First-principles data

AgNiAlBr6 in R3, rhombohedral, compare: mixture / PBEsol against the same mixture relaxed again / E(compound) − E(competing-phase mixture) in PBEsol: 17 meV/atom
RuIrSbTeS2 in P21, (100) surface / r2SCAN+rVV10 / surface energy: 1.37 J/m^2
NdNiGe3 in I4mm, tetragonal / r²SCAN (remark: 4f moments left out) / magnetic moment: 0.00 Bohr magnetons per atom
CsCuHgSnS4 in C2 / r2SCAN+rVV10 / modulus of rigidity (G): 9 GPa / Young modulus: 24 GPa
ZnAlCrO4 in P4_122, tetragonal / r²SCAN / formation energy from the elements: -2.59 eV per atom
Ba3IrO6 in P21/c / r2SCAN+rVV10 / volume: 15.9 Å3/atom
Ba3CaO4 in R-3m / HSE06 / formation energy from the elements: -2.59 eV per atom
Mn5Ga in Cmmm, orthorhombic / r²SCAN / maximum local magnetic moment: 3.84 Bohr magnetons / magnetization: 0.00 T / unsigned degree of spin polarisation at E_F: 0.00 % / energy change from FM to the most stable non-FM ordering: -144 meV per magnetic atom
mullite-type Bi2Al4O9 / PBEsol / mass per unit volume: 6.21 g/cm3 / signed distance to the hull of all other phases (positive above): -7 meV/atom; vs experiment: density = 6220 kg/m³
MgCd3O4 in R-3m / r²SCAN / formation energy from the elements: -1.64 eV per atom
Be7HgPo4Te4 in C2, monoclinic / r²SCAN / magnetic moment: 0.00 Bohr magnetons per atom
Ni4PtB2S in I4/mcm, tetragonal / r²SCAN / formation energy from the elements: -0.06 eV per atom
Dy2S3(100) surface in Pnma, orthorhombic / r²SCAN / surface energy: 0.49 J/m^2
Na2Ca4(O2)5 in P2_1/c, monoclinic / r²SCAN / volume: 12.5 Å3/atom
lyonsite-type Li2Ni2Mo3O12 / r2SCAN+U / calculated band gap E_g: 3.18 eV
Hf3N4 in C2/m / HSE06 / calculated band gap E_g: 1.89 eV; vs experiment: Hf3N4 (I-43d): band gap = 1.8 eV (at an unstated temperature, by x-ray absorption and emission)
Hf2ZrNbMoC5 in P6_3mc, hexagonal / r²SCAN / mass per unit volume: 9.81 g/cm3 / signed distance to the hull of all other phases (positive above): 15 meV/atom / cohesive energy: 7.65 eV per atom / density of states at the Fermi level: 0.23 per eV per atom
V3Be2Si in Cmcm, (043) surface / r²SCAN / E_vac − E_F: 4.66 eV
Cs4Ta7Se14 in P-6, hexagonal / r²SCAN / mass per unit volume: 7.04 g/cm3 / signed distance to the hull of all other phases (positive above): 16 meV/atom / cohesive energy: 4.89 eV per atom / density of states at the Fermi level: 0.38 per eV per atom
LiMgPdSn-type TiFeCoAl / r²SCAN / formation energy from the elements: -0.47 eV per atom
NiCo3Sn6Te6 in R-3, (11-20) surface / r²SCAN / surface energy: 0.68 J/m^2
Mo2OsIrN(100) surface in Pmma, orthorhombic, sites: 1 / RPA, on RPBE's structures / adsorption energy ΔE_ads of N at the random-phase approximation (RPA) level: -0.55 eV / adsorption energy ΔE_ads of O at the random-phase approximation (RPA) level: -0.20 eV / E_ads(N) − E_ads(O) (RPA): -0.35 eV
Cu16Zn7SnGe8S32 in P-4, tetragonal / r2SCANh / calculated SOC-corrected band gap: 1.28 eV / mass per unit volume: 4.39 g/cm3 / signed distance to the hull of all other phases (positive above): 23 meV/atom
Rh2MoO6 in P4_2/mnm, tetragonal / r2SCAN+U / magnetic moment: 0.00 Bohr magnetons per atom
V2S3(10-1) surface in P2_1/m, monoclinic / r²SCAN / surface energy: 0.27 J/m^2
CsAl2SbTe2 in P-4m2 / the study of doping limits (r2SCAN+rVV10, against HSE06's band edges) / p-type doping limit above the VBM: 0.13 eV / E_CBM − E_pin for n-type doping: -0.04 eV / lesser of the p-type doping limit above E_V and the n-type doping limit below E_C: -0.04 eV
Ti2Ru4SnSi in I41/amd / HSE06 / calculated band gap E_g: 0.77 eV
Zn4O(BO3)2 in F4_132, cubic / r²SCAN / volume: 11.0 Å3/atom
ordered BeGe0.5Si0.5N2 in I-4, tetragonal / G0W0 with spin-orbit coupling / calculated band gap E_g: 5.38 eV
Cr3SnC6SbTe2 in P3m1, trigonal / SCAN / maximum local magnetic moment: 3.38 Bohr magnetons / magnetization: 0.00 T / unsigned degree of spin polarisation at E_F: 0.00 % / energy change from FM to the most stable non-FM ordering: -260 meV per magnetic atom
Sr7Bi2Sn23O32 in P1 / HSE06 / formation energy from the elements: -1.56 eV per atom
Sr2TeS in R-3m / r2SCAN+rVV10 / bulk modulus: 44 GPa